Simulation summary

1. MgIn2Se4 [C2/m], gap: G0W0, wavelength: 589, thickness: 500: G0W0 from r²SCAN calculated target G0W0 bandgap for the scissors-shifted spectrum 2.38 eV
2. wurtzite CdSe [P6_3mc], gap: G0W0, wavelength: 589, thickness: 500: G0W0 from r²SCAN calculated target G0W0 bandgap for the scissors-shifted spectrum 1.82 eV [measured: band gap = 1.74 eV (α, 298 K)]
3. trigonal AgAlP2Se6 [P-31c], gap: G0W0, wavelength: 475, thickness: 500: G0W0 from r²SCAN calculated target G0W0 bandgap for the scissors-shifted spectrum 2.25 eV [measured: AgAlP2Se6 (monoclinic): band gap = 2.42 eV]
4. tetragonal Cs2SnI2Br4 [I4/mmm], gap: G0W0, wavelength: 450, thickness: 500: G0W0 from r²SCAN calculated target G0W0 bandgap for the scissors-shifted spectrum 2.59 eV [measured: Cs2SnI2Br4 (alloy, Fm-3m): optical gap = 1.63 eV (film, UV-vis-NIR absorption edge)]
5. rhombohedral BaSrAsI [R3m], gap: G0W0, wavelength: 450, thickness: 500: G0W0 from r²SCAN calculated target G0W0 bandgap for the scissors-shifted spectrum 2.59 eV
6. rhombohedral Ba2PBr [R-3m], gap: G0W0, wavelength: 450, thickness: 500: G0W0 from r²SCAN calculated target G0W0 bandgap for the scissors-shifted spectrum 2.32 eV